We ran r2SCAN+rVV10 on C22H18N2O4 (P-1) and found that its volume is 9.3 Å³/atom. In experiments on it, the volume is 9.81 Å³/atom (193 K, diffraction).

When CePt3Be2 (No. 191) is calculated with r2SCAN meta-GGA, the volume is 15.4 Å³/atom.

When Y3Co8Sn4 (No. 186) is calculated with r2SCAN meta-GGA, the volume is 17.1 Å³/atom.

When Sc3NiIr2 (No. 65) is calculated with r2SCAN meta-GGA, the volume is 16.3 Å³/atom.